{"formula": "C14H8Br2", "sg": "P21", "xc": "DFT-HSE06", "theoretical direct gap E_g^dir [eV]": 3.68, "theoretical E_g (with SOC) [eV]": 3.60}
{"formula": "LiNbTeO6", "sg": "R3", "xc": "r²SCAN + SOC", "magnitude of the valence-band spin splitting [meV]": 3, "conduction-electron spin splitting [meV]": 1}
{"formula": "Na5YW4O16", "sg": "I41/a", "xc": "DFT-r2SCAN", "V/N [Å³ per atom]": 14.2, "observed": "volume 14.26 Å³/atom (300 K, diffraction)"}
{"formula": "Cu2MnV3(PO4)6", "sg": "P1", "xc": "r²SCAN+U", "formation energy [eV per atom]": -2.27}
{"formula": "C13H17NO4S", "sg": "P21", "xc": "r²SCAN+rVV10", "EFG V_zz (N) [×10²¹ V/m²]": -10.8, "asymmetry parameter η of the N EFG tensor": 0.33, "unsigned quadrupole coupling constant (QCC) of N [MHz]": 5.32, "highest-frequency N NQR line [MHz]": 4.43, "EFG V_zz (S) [×10²¹ V/m²]": 6.24, "asymmetry parameter η of the S EFG tensor": 0.68}
{"formula": "Au2SiS3", "sg": "Cmc21", "xc": "r²SCAN+rVV10", "C11 [GPa]": 23.0, "C12 [GPa]": 17.1, "C13 [GPa]": 17.7, "C22 [GPa]": 71.8, "C23 [GPa]": 35.4, "C33 [GPa]": 63.3}
{"formula": "Zr3PdGa3", "sg": "C2/m", "xc": "DFT-r2SCAN", "shear modulus G [GPa]": 64.5, "modulus of elasticity in tension [GPa]": 166, "Poisson's coefficient ν": 0.29, "density [g/cm3]": 7.54, "bulk modulus (K) [GPa]": 131, "A^U": 0.63}
{"formula": "AgAu5Sb6", "sg": "C2/m", "xc": "DFT-r2SCAN", "plasma energy ħω_p [eV]": 7.04, "square root of the mean-square Fermi velocity [×10⁵ m/s]": 9.75, "ρ_0 × λ [×10⁻¹⁶ Ω m²]": 10.4, "minimum plasma frequency [eV]": 6.73, "highest plasma frequency ω_p in any direction [eV]": 7.26, "figure of merit ρλ along the optimal transport axis [×10⁻¹⁶ Ω m²]": 10.1}
{"formula": "gamma-glycine (C2H5O2N)", "sg": "P31", "xc": "r²SCAN+rVV10", "C15 [GPa]": -1.7}
{"formula": "CrSnSbO6", "sg": "P-31c", "xc": "DFT-HSE06", "theoretical direct gap E_g^dir [eV]": 3.13, "theoretical E_g (with SOC) [eV]": 2.88}
{"formula": "Pt3Bi4", "sg": "C2/m", "xc": "DFT-r2SCAN", "Fermi-level density of states [per eV per atom]": 0.46}
{"formula": "CaAu6Sb2", "sg": "C2/m", "xc": "DFT-r2SCAN", "theoretical energy gap [eV]": 0.00}